Computed values

formula	space group	system	method	remark	result	experimental value
PbCsAs	P63mc	-	r²SCAN+rVV10	-	V/N 37.1 A^3/atom	-
KScO2	R-3m	-	r²SCAN	-	calculated density 3.54 g/cm^3; cohesive energy of the solid 5.66 eV per atom	density = 3.46 g/cm³ (α-NaFeO2 type, powder)
Sr7Mn4O15	P21/c	temperature: 600	r²SCAN+U	without scattering by spins	largest eigenvalue of κ_lat (r2SCAN+U, phonon BTE, T = 600 K) 1.37 W/(m K); κl,avg (600 K, isotopically pure, BTE, r²SCAN+U) 1.22 W/(m K); a-axis lattice thermal conductivity κ_lat at 600 K (r2SCAN+U, phonon BTE) 1.09 W/(m K); b-axis κL at 600 K from the phonon BTE with r2SCAN+U 1.21 W/(m K); κph ∥ c (600 K, BTE, r2SCAN with Hubbard U) 1.36 W/(m K)	-
TlAsS2	P-1	-	r²SCAN	-	V/N 27.6 A^3/atom	TlAsS2 (P21/c): volume = 25.65 Å³/atom (diffraction)
GaTlO2	P212121	-	r²SCAN+rVV10	-	calculated density 8.15 g/cm^3; cohesive energy of the solid 4.36 eV per atom	-
ordered Hg0.5Cd0.5Sb	P212121	-	r²SCAN+rVV10	-	V/N 29.0 A^3/atom	-
ordered Ba0.5Ca0.5N2	C2/m	-	r²SCAN	-	net spin moment 0.00 μ_B/atom	-
chalcopyrite BeCN2	-	-	HSE06	-	theoretical energy gap 5.18 eV	-
Sc7O2N5	P-1	-	r²SCAN	-	V/N 11.2 A^3/atom	-
Mg7Ge2Bi2	Fd-3m	temperature: 300	Boltzmann equation in PET-MAD, on a structure that the potential relaxed and DFT didn't	-	orientationally averaged κph at T = 300 K from the BTE with MLIP force constants 1.10 W/(m K); lattice contribution to the thermal conductivity at 300 K, maximum over all directions (Boltzmann transport, machine-learnt potential) 1.10 W/(m K); smallest principal value of the MLIP-based BTE lattice thermal conductivity tensor at 300 K 1.10 W/(m K); κL,max/κL,min at 300 K (MLIP, BTE) 1.00; direction-averaged LTC in the isotopically pure limit at 300 K (MLP-based phonon BTE) 1.11 W/(m K); average phonon broadening relative to mode frequency at 300 K from the BTE with a machine-learning force field 5.46 %	-
InGe2Se	P-3m1	-	HSE06+D3	-	net spin moment 0.00 μ_B/atom	-
InGeSe	P-3m1	carriers: electrons	PBEsol, with HSE06's band energies	-	percentage of n-type resistivity due to acoustic-phonon scattering, rounded to the nearest 5% 5 %; conduction-band density-of-states mass from the HSE06 band structure 0.09 m_0	-
SnRb5P3	Pnma	-	r²SCAN	-	elastic shear modulus 7 GPa; Young's modulus 19 GPa	-
ordered Sr2BeGe0.5Si1.5O7	Cm	-	G0W0 with spin-orbit coupling	-	theoretical energy gap 7.70 eV	-
ScAl3O6	C2/m	-	r²SCAN, quasi-harmonic to first order	-	average linear CTE at 300 K (r2SCAN) 2.4 ppm/°C; mean αL (r²SCAN, 300–1000 K) 4.0 ppm/°C; Grüneisen γ (300 K, r²SCAN) 0.38; αV BT (300 K, r²SCAN) 0.70 MPa/K	-
Na3CaFe2P3O12	Cmcm	-	r²SCAN+U	-	K0 96 GPa	-